Crystal  Space group  Case  Method  Remark  Result  experimental value
NaSbTe2  P4mm  -  DFT (PBEsol)  -  formation energy per atom -0.38 eV atom⁻¹  -
Sr2MnO2Cl2  I4/mmm  -  r2SCAN+rVV10  without LO-TO splitting  ω_max(Γ) 504 cm⁻¹  -
CoPt7  Fm-3m  -  SOGGA  -  B0 290 GPa  -
BeO  P63/m  -  DFT-LDA  -  theoretical energy band gap 6.35 eV  BeO (wurtzite, P63mc): band gap = 10.6 eV
Pb5S4Se  R-3m  -  hybrid DFT (HSE06)  doubtful  me* 0.16 m_0  -
Mg2ZrSO3  Cm  -  DFT (PBEsol)  -  mean electronic dielectric constant ε∞ 4.390; zero-frequency electronic refractive index (directional average) 2.095  -
K2ThCu2S4  C2/m  +1.5% biaxial strain in the (100) plane, other dimensions held  DFT (PBEsol)  -  strain energy Es 2.937 meV atom⁻¹; average in-plane stress (σxx + σyy)/2 (tensile > 0) 1.346 GPa  -
CdGaSbTe  R3m  -  DFT (r2SCAN)  doubtful: the gap is so narrow that the bands may be inverted  me* 0.02 m_0  -
monoclinic Y2O3  -  -  r2SCAN+D3(BJ)-ATM  -  mean electronic dielectric constant ε∞ 4.034; zero-frequency electronic refractive index (directional average) 2.009  refractive index = 1.97 (B, at 589 nm); Y2O3 (Ia-3): electronic permittivity = 3.7 (from n squared)
SiC  C2/m  -2.4% uniaxial strain along [100]  DFT (PBEsol)  -  strain energy Es 7.982 meV atom⁻¹; stress along the uniaxial loading direction (positive for tension) -9.875 GPa  -
CuCo2Al3  P4/mmm  -  hybrid DFT (HSE06)  -  electronic DOS in a window of about ±0.2 eV centered on the Fermi energy 0.256 states/eV per atom; arithmetic mean of the Voigt and Reuss shear moduli 106.8 GPa; VRH Young's modulus 263.5 GPa; single-crystal elastic constant C11 311.4 GPa; single-crystal elastic constant C12 104.9 GPa; single-crystal elastic constant C13 117.5 GPa  -
SrBaO2  I41/amd  -  DFT (PBEsol)  -  formation energy per atom -2.71 eV atom⁻¹  -